[r2SCAN] A15 IrMo3, iridium-site platinum (Pt_Ir), 25% Pt substitution: lattice constant a = 4.978 Å, avg. dopant–NN distance (12 neighbors) = 2.792 Å, relative change in mean atomic volume = 0.240 %
[PET-MAD-S 1.6 (machine-learned potential)] C6Si5Sn [Pm]: bulk modulus B = 197 GPa
[rVV10] AuI [P42/ncm], isolated sheet, 1-layer: EA = 3.27 eV
[PBEsol] Se2W, isolated sheet: EA = 3.46 eV
[LDA+U] O2Ti (anatase): cell volume per atom = 11.4 Å³ per atom; vs experiment: volume 11.36 Å³/atom (diffraction)
[PET-MAD-S 1.6 (machine-learned potential)] Hf2N6W3Zr [P3]: cell volume per atom = 11.6 Å³ per atom
[PET-OMat-S (machine-learned potential)] 6H-ZnSe [P63mc], In substituting for Zn (site 1 of 3), 1 in 18: substitution energy E_sub = 1.07 eV
[r2SCAN] K3P [P63/mmc], (0001) surface, 15.2 Å film (remark: doubtful: it includes the strain energy of another functional's geometry): surface energy γ = 0.25 J m⁻²